DFT results

When triclinic PdPtTe2O6 (#2) is calculated with r²SCAN+rVV10, the V/N is 15.3 Å³ per atom.
We ran r2SCAN on Ti2Te (P63/mmc) and found that its V/N is 20.2 Å³ per atom.
We ran SevenNet-0 (machine-learned potential) on hexagonal YMgAl (#189) and found that its V/N is 23.3 Å³ per atom.
When hexagonal Y2CSe (#194) is calculated with HSE06, the V/N is 20.2 Å³ per atom.
We ran r²SCAN+D3(BJ)-ATM on chalcopyrite magnesium germanium phosphide and found that its V/N is 21.8 Å³ per atom.
We ran PET-OMat-S (machine-learned potential) on cubic LaYRuPd (#216) and found that its V/N is 22.2 Å³ per atom.
We ran r2SCAN on orthorhombic osmium diboride (at 3 GPa) and found that its V/N is 9.1 Å³ per atom. Experiment gives OsB2 (Pmmn) at ambient pressure a volume of 9.14 Å³/atom (diffraction).
When tetragonal ordered ZnS0.6Se0.4 (#119) is calculated with LDA, the V/N is 20.2 Å³ per atom.
When L12 TaCo3 (+1.6% biaxial strain in the (111) plane) is calculated with PBEsol, the V/N is 11.8 Å³ per atom. Experimentally, unstrained TaCo3 (Pm-3m) has a volume of 12.36 Å³/atom (diffraction).
We ran r2SCAN on orthorhombic SrZn2O3 (#71) and found that its V/N is 12.3 Å³ per atom.
When tetragonal Ti3WAl2 (#123) is calculated with HSE12s, the V/N is 16.0 Å³ per atom.
We ran LDA on trigonal BaMgCu2V2O8 (#147) and found that its V/N is 11.8 Å³ per atom.
We ran PET-OMat-S (machine-learned potential) on orthorhombic Sc3Rh3Fe2CoCd3 (#44) and found that its V/N is 16.5 Å³ per atom.
We ran LDA on CdRh2In (Fm-3m) and found that its V/N is 15.7 Å³ per atom.
When tetragonal V3Cu2 (#139) (at 3 GPa) is calculated with HSE06, the V/N is 12.4 Å³ per atom.
We ran HISS on orthorhombic Hf2ZrTiN2 (#38) and found that its V/N is 14.6 Å³ per atom.
When triclinic CH2N4 (#1) (at 2 GPa) is calculated with rVV10, the V/N is 9.3 Å³ per atom.
We ran HSE06 on Ni3In2Se2 (R-3m) and found that its V/N is 17.2 Å³ per atom.
When Cu4Hg2SiGeS8 (Pm) (-1% uniaxial strain along [100]) is calculated with CHGNet 0.3.0 (machine-learned potential), the V/N is 20.0 Å³ per atom.
We ran PET-MAD-S 1.6 (machine-learned potential) on tetragonal PbCaF4 (#141) and found that its V/N is 15.4 Å³ per atom.
When SnSb2Se2Te2 (R3m) is calculated with LDA, the V/N is 28.7 Å³ per atom.
When tetragonal Rb2TeBr5Cl (#79) is calculated with PBEsol, the V/N is 33.7 Å³ per atom.
When beta-gallium selenide (#194) (+0.75% uniaxial strain along [1-100]) is calculated with LDA, the V/N is 23.7 Å³ per atom. As measured, unstrained GaSe (P63/mmc) has a volume of 24.13 Å³/atom (diffraction).
When tetragonal Y3Rh2Ag (#123) (-1.5% biaxial strain in the (001) plane) is calculated with r2SCAN, the V/N is 20.9 Å³ per atom.